EuGeN2 (space group #156), under biaxial strain of +1% in the (0001) plane
functional: PET-OMat-S (machine-learned potential)
E_strained − E_unstrained: 0.781 meV/atom
avg. in-plane stress (+ = tension): 0.755 GPa

WVS2Se2 (space group #156)
functional: PET-OMat-S (machine-learned potential)
remark: doubtful: it includes the strain energy of another functional's geometry
formation energy from the elements: -0.73 eV/atom

rock-salt indium mononitride
functional: RPBE
remark: without LO-TO splitting
highest Γ-point phonon frequency: 250 cm^-1
expt.: InN (F-43m): highest zone-centre phonon = 457 cm⁻¹ (film, Raman scattering)

NbTa5C6 (space group #164)
functional: r2SCAN meta-GGA
formation energy from the elements: -0.73 eV/atom

Ti3Ru2Al3 (space group Pmm2)
functional: r2SCAN meta-GGA
net magnetization: 0.21 Bohr magnetons per atom

Ni3Sb2PCl (space group #5), uniaxial [001] strain of -3%
functional: SevenNet-l3i5 (machine-learned potential)
V/N: 17.4 A^3/atom

BiTaC2 (space group #160)
functional: DFT (PBEsol)
electron effective mass: 0.58 m_0

CaCdAsBr (space group Pmm2)
functional: DFT (PBE)
electron effective mass: 0.25 m_0

SnSiC2 (space group #186)
functional: DFT (PBE)
elastic stiffness c13: 55.24 GPa
elastic stiffness c33: 397.8 GPa
elastic stiffness c44: 92.24 GPa

Sc3In2N5 (space group R-3m), -1.5% biaxial strain in the (0001) plane
functional: MACE-MPA-0+D3(BJ) (machine-learned potential)
V/N: 11.5 A^3/atom

MgHg2ZnO4 (space group #47)
functional: DFT (PBEsol)
calculated band gap: 0.00 eV

lutetium scandium oxide (space group #156)
functional: WC
electron effective mass: 0.98 m_0